At the r2SCAN+rVV10 level, C$_{4}$H$_{3}$RuO$_{4}$P (No. 9) shows a formation energy from the elements of -0.53 eV/atom.

At the optB88-vdW level, Cu$_{2}$HfP$_{2}$ (No. 164) ((0001)-plane biaxial strain: -0.5%) shows a D(E) averaged from about 0.2 eV below to about 0.2 eV above E$_{F}$ of 0.127 states/eV per atom, a strain-induced change in total energy of 0.658 meV per atom and an average in-plane stress (σ$_{xx}$ + σ$_{yy}$)/2 (tensile > 0) of -1.296 GPa.

At the GGA-PBEsol level, alpha-cesium lead chloride ((001)-plane biaxial strain: +1%) shows an atomic volume of 36.0 Å³ per atom. In experiments on unstrained CsPbCl3 (Pm-3m), the volume is 35.22 Å³/atom (diffraction).

At the r2SCAN+D3(BJ) level, zirconium molybdate (No. 12) (uniaxial strain ε = -1.6% along [001]) shows an atomic volume of 14.3 Å³ per atom. Experiment gives unstrained ZrMo2O8 (C2/c) a volume of 13.00 Å³/atom (diffraction).

At the SCAN level, Y$_{6}$ScGaN$_{8}$ (No. 10) shows a calculated lowest direct bandgap of 0.758 eV.

According to PBEsol+SOC, CaAu$_{5}$ (No. 191) has a calculated VBM–CBM gap of 0.00 eV. Experimentally, CaAu5 (AuBe5 type, F-43m) has a band gap of 0 eV (a metal, no gap).

According to PET-OMAD-S (machine-learned potential), Pt2Zn4AlSi (P-6m2) has a B$_{0}$ of 133 GPa.

According to OFR2, InGaAsSb (P4/mmm) has a D(E) averaged from about 0.2 eV below to about 0.2 eV above E$_{F}$ of 0.557 states/eV per atom and an average v$_{F}$ of 8.046 10⁵ m/s.

At the r2SCAN meta-GGA level, Pb$_{4}$ZnS$_{5}$ (No. 79) (using the Pb$_{4}$CdS$_{5}$ cell parameters) (remark: doubtful) shows a m$_{e}$* of 0.29 mₑ.

At the GGA-PBEsol level, B1 neptunium monoselenide shows a stiffness matrix element C12 of 3.17 GPa, a stiffness matrix element C44 of 15.92 GPa, a largest local magnetic moment (spin contribution) of 3.830 μ_B and a Poisson's ratio (Voigt–Reuss–Hill average) of 0.293. In the lab, it shows an ordered moment of 1.3 μB (for Np).

At the PET-MAD-S 1.6 (machine-learned potential) level, Pb3Sn2HgSe6 (C2/m) shows an arithmetic mean of the Voigt and Reuss shear moduli of 19.38 GPa, a Hill-averaged Young's modulus of 51.51 GPa, a Poisson's ratio (Voigt–Reuss–Hill average) of 0.329, a longitudinal sound velocity v$_{l}$ (polycrystalline) of 3.158 km/s, a polycrystalline shear wave velocity of 1.596 km/s and a θ$_{D}$ from elastic constants of 175.7 K.

According to CHGNet 0.3.0 (machine-learned potential), SbFeO3 (R3c) (remark: not the ground state) has an atomic volume of 12.9 Å³ per atom.